We ran DD-r2SCANH with spin-orbit coupling on NaPtGaO4 (Imma) and found that its DD-r²SCANH E_g(min. direct) − E_g(fundamental) is 0.14 eV.
We ran r2SCAN on TiTa5C5 (C2/m) and found that its principal plasma energy ratio ħω_p,mid/ħω_p,max is 0.97, its solar absorption efficiency of a flat surface is 45 %, its luminous transmittance in daylight (10 nm film) is 25 %, its plasmonic FOM (−Re ε/Im ε) at 633 nm is 0.00, its optical reflectivity at a wavelength of 633 nm is 50 % and its reflectivity difference ΔR between polarisations at λ = 633 nm is 7 points.
We ran Meep, on r2SCAN on Ti3SnO (Pm-3m) and found that its photomask dense-line image contrast is 92.7 % and its reticle-induced offset in best focus between two pitches is 10.3 nm.
We ran r2SCAN on Gd4Te7 (P-4m2) and found that its bulk elastic modulus is 58 GPa.
When the (110) face of Ca3Zr2O7 (I4/mmm) is calculated with r2SCAN, the ionization potential (IP) is 5.90 eV.
We ran r2SCAN on CaNb2N3 (P63/mcm) and found that its bulk elastic modulus is 249 GPa.
We ran r2SCAN+rVV10 on CdZnTeSe (R3m) and found that its density is 5.65 g/cm3, its energy relative to competing phases is 32 meV per atom and its cohesive energy (E_coh) is 2.70 eV per atom.
We ran r2SCAN+rVV10 on BaBi2O4 (C2/m) and found that its ΔE_f is -1.88 eV per atom.
When MnNiSi (Pnma) is calculated with r2SCAN, the site magnetic moment (max.) is 3.15 Bohr magnetons, the J_s is 0.99 T, the absolute spin polarisation at the Fermi level is 10 % and the FM stabilisation energy against the most favourable competing order is 55 meV per magnetic atom. Experiment gives it a saturation moment per atom of 0.8733 μB (saturation magnetization).
We ran r2SCAN's bands fitted to HSE06's (with spin-orbit coupling) on kermesite (antimony oxysulfide) and found that its HSE06+SOC band gap of the bands used is 1.90 eV.
When AgCu6VMo5O24 (P1) is calculated with r2SCAN+U, the volume is 14.0 A^3/atom.
We ran Eliashberg theory (on r2SCAN's linear response, with PBEsol's spin-orbit correction) on TaMo2 (Fd-3m) and found that its ξ_clean (r²SCAN, incl. spin-orbit coupling correction, if any) is 10 nm, its electron–phonon coupling constant times mean square phonon energy (r2SCAN, including any spin–orbit correction) is 419 meV² and its ω_log (r2SCAN, with any SOC correction) is 15.9 meV.